Simulation summary

Compound & Symmetry & System & Method & Remark & Result & experimental value \\
\hline
Pd2Au3 intermetallic & P4/mmm, No. 123 & - & GGA-PBE & doubtful: it includes the strain energy of another functional's geometry & E_f -0.01 eV atom⁻¹ & - \\
GeZn3O4 & P4/mmm, No. 123 & lattice fixed to that of CdZn3O4 & GGA-PBEsol & - & avg. NN distance rNN 2.095 Å; average distance from the Ge site to its 6 nearest neighbors 2.240 Å & - \\
potassium yttrium titanium oxide (KYTi2O6) & P4/mmm, No. 123 & - & DFT-LDA & doubtful: it includes the strain energy of another functional's geometry & E_f -3.36 eV atom⁻¹ & - \\
aluminium nitride (AlN) & P-6m2, No. 187 & - & DFT-LDA & - & volume per atom 11.2 Å^3/atom & AlN (P63mc): volume 10.43 Å³/atom (diffraction) \\